Simulation summary

compound & symmetry & case & measured & functional & remark & result \\
\hline
zincblende gallium antimonide & - & at 8 GPa & - & PBEsol & - & cell volume per atom 25.4 A^3/atom \\
InScN$_{2}$ & R3m, no. 160 & at 10 GPa & - & LDA (VWN) & - & calculated lowest direct band-gap energy E$_{dir}$ 1.582 eV \\
bcc tantalum metal & - & +1% biaxial strain in the (001) plane & unstrained Ta (Im-3m): resistivity = 12.5 μΩ cm & r2SCAN & - & ρ(300 K) 15.0 μΩ cm \\
Zr2Mo2CN & I-4m2 & - & - & r2SCAN & - & K$_{0}$ 176 GPa \\
B2 RuV & - & - & - & PBE & - & N(E) within ~0.2 eV of E$_{F}$ 1.640 states/eV per atom; average Fermi velocity 2.948 10⁵ m/s \\
strontium dicarbide & I4/mmm, no. 139 & on the lattice of CaC2 & - & GW (G0W0@PBE) & - & calculated lowest direct band-gap energy E$_{dir}$ 3.812 eV \\
MoHfCO & P3m1, no. 156 & - & - & r2SCAN & - & ρ(300 K) 76.5 μΩ cm \\
AgScSe$_{2}$ & P$\bar{3}$m1, no. 164 & +1.5% biaxial strain in the (0001) plane, other dimensions held & - & B3LYP & - & calculated energy band gap 1.83 eV \\
cristobalite-like boron phosphate & - & +1.5% biaxial strain in the (110) plane, other dimensions held & - & r2SCAN & - & calculated lowest direct band-gap energy E$_{dir}$ 8.232 eV \\
Heusler Ni$_{2}$LiGe & Fm$\bar{3}$m, no. 225 & - & - & PBEsol & without LO-TO splitting & highest phonon wavenumber at q = 0 (without LO–TO splitting) 476 1/cm \\
Al$_{4}$NiCo$_{3}$ & Im$\bar{3}$m, no. 229 & - & - & PBEsol & - & cell volume per atom 11.4 A^3/atom \\
Cu$_{2}$TaTi & P4/mmm, no. 123 & on the lattice of TiTaRu2 & - & PET-OMat-S (machine-learned potential) & - & lowest zone-center optical phonon frequency (negative if imaginary) 112.7 1/cm \\
InTi$_{2}$C MAX phase & - & - & - & PBE & - & N(E) within ~0.2 eV of E$_{F}$ 0.304 states/eV per atom \\
cubic tin(II) telluride & - & - & volume = 31.45 Å³/atom (diffraction) & PBEsol & - & cell volume per atom 31.1 A^3/atom \\
Ga2InN3 & I-4m2 & - & - & LDA & - & direction-averaged hole mass m$_{h}$ (harmonic mean) 0.251 m_0 \\
SnAgCu$_{2}$ & P$\bar{6}$m2, no. 187 & - & - & PBEsol & without LO-TO splitting & highest phonon wavenumber at q = 0 (without LO–TO splitting) 266 1/cm \\